| Compound | Symmetry | Case | Method | Remark | Result | observed |
|---|---|---|---|---|---|---|
| TaWNi3Cu | R3m | - | MACE-MPA-0 (machine-learned potential) | - | softest optical mode frequency at q = 0 (negative if unstable) 50.81 cm^-1 | - |
| TiSe2 | - | sheet, on the lattice of TiS2 | DFT (LDA) | without LO-TO splitting | highest optical phonon frequency at Γ 332 cm^-1 | - |
| MoS4W | P-6m2 | +3% (0001) biaxial strain, out-of-plane dimension fixed | GFN1-xTB (tight binding) | doubtful: it relaxed to a cell whose proportions differ from the given one's by over 8% | harmonic average of the effective mass of holes over crystal directions 0.687 m0; energy relative to the unstrained structure 20.04 meV atom⁻¹; avg. in-plane stress (+ = tension) 5.848 GPa | - |
| FeN2V | P-4m2 | - | DFT (PBEsol) | - | cell parameter a 3.061 Å; cell length c 4.217 Å; density 5.665 g/cc; average distance from each atom to its closest neighbor 1.850 Å | - |
| CsLaO6Sn2 | I-42m | - | DFT (r2SCAN) | - | calculated energy gap 1.7 eV | - |
| Na2MgGeO4 | Pmm2 | - | MACE-MPA-0 (machine-learned potential) | - | atomic volume 11 Å³ per atom | - |
| CdMnCl4 | - | sheet, +2% uniaxial strain in its plane, at right angles to a shortest lattice vector, other dimensions held | DFT (PBE) | - | maximum site-projected spin moment 4.463 μ_B; energy relative to the unstrained structure 1.525 meV atom⁻¹; 2D uniaxial stress σ (positive in tension) 0.588 N/m | - |
| AuO7RuV2 | C2 | - | DFT (r2SCAN) | doubtful: so small a gap may close between the k-points | calculated energy gap 0.0 eV | - |
| zinc-blende GaN | F-43m | +2.4% biaxial strain in the (001) plane | GFN1-xTB (tight binding) | - | atomic volume 13 Å³ per atom | unstrained GaN (P63mc): volume = 11.52 Å³/atom (diffraction) |
| AgAl2Cu | P3m1 | - | DFT (LDA) | - | near-Fermi-level density of states (DOS, window half-width ≈ 0.2 eV) 0.274 states/eV per atom; ⟨vF⟩ 8.716 10⁵ m/s | - |
| Au4Li | R-3m | ε_biax = -0.5% in the (0001) plane | DFT (PBE) | - | near-Fermi-level density of states (DOS, window half-width ≈ 0.2 eV) 0.279 states/eV per atom; energy relative to the unstrained structure 0.521 meV atom⁻¹; avg. in-plane stress (+ = tension) -0.642 GPa | - |
| HfNi2O6Sn | R3 | - | RPBE | - | magnetization M 0.4 μB/atom | - |
| rhombohedral arsenic | - | - | DFT (PBEsol) | - | softest optical mode frequency at q = 0 (negative if unstable) 164.3 cm^-1 | - |
| Na3Mn2PdO6 | C2/m | - | DFT (r2SCAN) | - | magnetization M 0.8 μB/atom | - |
| TiNi2AuZn2 | P4mm | -0.8% biaxial strain in the (100) plane | optB86b-vdW | - | near-Fermi-level density of states (DOS, window half-width ≈ 0.2 eV) 0.744 states/eV per atom | - |
| AuBr (gold(I) bromide) | - | nanosheet | DFT (r2SCAN) | - | electron affinity (EA) 3.1 eV | - |